First-principles data

At the PBEsol level, Co5Pt4 (I4/mmm) shows an average volume per atom of 12.7 Å3/atom.
According to MACE-MPA-0 (machine-learned potential), Pt2AgTe3 (P-3m1, no. 164) has an average volume per atom of 25.0 Å3/atom.
At the PET-OMat-S (machine-learned potential) level, MgHfBi (Fmmm, no. 69) shows an average volume per atom of 24.9 Å3/atom.
Experimentally, GdTaO4 (P2/c) has a volume of 12.61 Å³/atom (diffraction). At the SevenNet-0 (machine-learned potential) level, GdTaO4 (P2/c, no. 13) shows an average volume per atom of 13.0 Å3/atom.
At the PET-MAD-S 1.6 (machine-learned potential) level, AgPdAl3 (P3m1) shows an average volume per atom of 16.7 Å3/atom.
At the EAM (force field) level, Ti2TaMo6 (C2/m, no. 12) shows an average volume per atom of 16.2 Å3/atom.
At the r2SCAN level, Mg3ZnC4N8 (C2, no. 5) shows an average volume per atom of 13.6 Å3/atom.
According to SevenNet-l3i5 (machine-learned potential), ScNbBi (Fmmm, no. 69) has an average volume per atom of 22.7 Å3/atom.
At the r2SCAN level, SrNiGe2 (Cmmm, no. 65) shows an average volume per atom of 19.9 Å3/atom.
At the SevenNet-0 (machine-learned potential) level, Ti2Pd2GaSb (I-42d, no. 122) shows an average volume per atom of 19.0 Å3/atom.
At the PBEsol level, MgAu5Al2 (Cmmm) (remark: doubtful: it relaxed to a cell whose proportions differ from the given one's by over 8%) shows an average volume per atom of 16.6 Å3/atom.
According to r2SCAN, PtGaS (P21, no. 4) has an average volume per atom of 17.3 Å3/atom.
According to HSE06, KLi2SbSe4 (I-42m, no. 121) has an average volume per atom of 27.7 Å3/atom.
According to PBEsol, RuCu4Ni4 (I4/mmm, no. 139) has an average volume per atom of 11.2 Å3/atom.
According to PBEsol, InGaTe3 (C2) has an average volume per atom of 33.1 Å3/atom.
At the LDA level, Pt2CuAl (Pmmm, no. 47) shows an average volume per atom of 13.3 Å3/atom.
According to r2SCAN, LuNiAl2 (Cmcm, no. 63) has an average volume per atom of 16.7 Å3/atom.
According to r2SCAN+D3(BJ), TaW2S4Se2 (Cm, no. 8) has an average volume per atom of 19.2 Å3/atom.
According to HSE06, MgBeGe2P4 (I-4, no. 82) has an average volume per atom of 19.6 Å3/atom.
At the PBEsol level, MnVCrWO8 (Cmm2, no. 35) shows an average volume per atom of 10.2 Å3/atom.
According to PET-OMAD-S (machine-learned potential), In6Al4P7NAs2 (Pm, no. 6) has an average volume per atom of 22.7 Å3/atom.
According to MACE-MPA-0 (machine-learned potential), Zr3RhNi2Ga3 (P-62m, no. 189) has an average volume per atom of 16.3 Å3/atom.
According to MACE-MPA-0 (machine-learned potential), SrCaMg2Co2Ga4 (P4/mmm, no. 123) has an average volume per atom of 20.8 Å3/atom.
At the PET-OMAD-S (machine-learned potential) level, Ag2CuInS4 (I-4, no. 82) shows an average volume per atom of 21.4 Å3/atom.